{"compound": "rhombohedral WIn6O12", "space_group": "No. 148", "method": "HSEsol", "calculated minimum vertical gap between the valence and conduction bands [eV]": 3.83, "mass density [g cm⁻³]": 7.77, "energy relative to competing phases [meV atom⁻¹]": 12}
{"compound": "rock-salt PbTe", "space_group": "Fm-3m", "experimental value": "smallest direct gap = 0.32 eV (rocksalt, 300 K)", "method": "HSE", "calculated minimum vertical gap between the valence and conduction bands [eV]": 1.16}
{"compound": "Mg2SeS", "space_group": "I-42d", "method": "HSE", "calculated minimum vertical gap between the valence and conduction bands [eV]": 3.96, "calculated Eg^SOC [eV]": 3.88}
{"compound": "cubic GeSi7", "space_group": "No. 199", "method": "HSE", "calculated minimum vertical gap between the valence and conduction bands [eV]": 1.23, "calculated Eg^SOC [eV]": 1.08}
{"compound": "cubic TiCaO3", "space_group": "No. 221", "experimental value": "TiCaO3 (orthorhombic perovskite, Pnma): smallest direct gap = 3.5 eV (Gamma-Gamma, approximate); TiCaO3 (perovskite, Pnma): density = 4.05 g/cm³ (synthetic)", "method": "HSE", "calculated minimum vertical gap between the valence and conduction bands [eV]": 3.93, "mass density [g cm⁻³]": 3.98, "energy relative to competing phases [meV atom⁻¹]": 58}
{"compound": "PbO", "space_group": "Pmn21", "experimental value": "PbO (P4/nmm): smallest direct gap = 2.84 eV (300 K, optical absorption)", "method": "HSE", "calculated minimum vertical gap between the valence and conduction bands [eV]": 2.85}
{"compound": "tetragonal CrGaTeO6", "space_group": "No. 102", "method": "HSE", "calculated minimum vertical gap between the valence and conduction bands [eV]": 3.70}
{"compound": "rhombohedral Cd5Se4S", "space_group": "No. 160", "method": "r2SCAN+rVV10", "calculated minimum vertical gap between the valence and conduction bands [eV]": 1.03}